First-principles data

Be$_3$Al$_2$Si$_6$O$_{18}$ beryl by optB88-vdW -> isotropic shear modulus 73.1 GPa, isotropic Young's modulus 192 GPa, isotropic Poisson's ratio 0.315, elastic constant C11 292 GPa, elastic constant C12 124 GPa, elastic constant C13 116 GPa; vs experimental value: shear modulus 79.2 GPa (beryl, 298 K, Voigt-Reuss-Hill average), Poisson's ratio 0.306 (beryl, single crystal, 298 K, sample of density 2.724 g/cm3, Hill average from single-crystal elastic constants, ultrasonic pulse), C11 290 GPa (beryl), C12 128.9 GPa (hexagonal, single crystal, 298 K), C13 114.5 GPa (beryl, single crystal, 298 K)
Ti$_2$AlC MAX phase by SCAN -> volume 13.8 Å³/atom
cubic lithium sulfide by optB86b-vdW -> formation energy -1.42 eV/atom; vs experimental value: formation enthalpy -441.4 kJ/mol, or -1.525 eV/atom (298 K)
CuFeSe2 (space group P-42m) by AM05 (remark: in its own antiferromagnetic order) -> net magnetic moment 0.00 μB/atom
Ba$_3$Bi$_2$TeO$_9$ (space group P$\bar{3}$c1, no. 165) by DFT-LDA -> formation energy -2.23 eV/atom
manganese aluminate spinel by B3LYP -> bulk modulus 193 GPa; vs experimental value: bulk modulus 200 GPa (single crystal, Brillouin scattering)
cubic lanthanum oxide (space group Ia$\bar{3}$, no. 206) by PBE0 -> formation energy -3.57 eV/atom; vs experimental value: La2O3 (A-type, P-3m1): formation enthalpy -1793.7 kJ/mol, or -3.7181 eV/atom (298 K)
HgSb$_4$S$_8$ (space group C2/c, no. 15) by optB88-vdW -> volume 24.6 Å³/atom; vs experimental value: volume 24.64 Å³/atom (diffraction)
L12 CoPt$_3$ by r2SCAN0 -> spin moment of Co 2.58 μB, spin moment of Pt 0.46 μB; vs experimental value: ordered moment 1.64 μB (for Co, polarized neutron diffraction), ordered moment 0.26 μB (for Pt, polarized neutron diffraction)
orthorhombic perovskite samarium orthoferrite by AM05 (remark: 4f levels left out) -> computed band gap 0.38 eV; vs experimental value: optical gap 2.06 eV
dicobalt boride (space group I4/mcm, no. 140), r²SCAN-relaxed geometry by RPA -> cohesive energy 4.82 eV per atom
D022 vanadium trialuminide by r2SCAN+D4 -> formation energy -0.34 eV/atom; vs experimental value: formation enthalpy -111 kJ/mol (at 298 K, by calorimetry)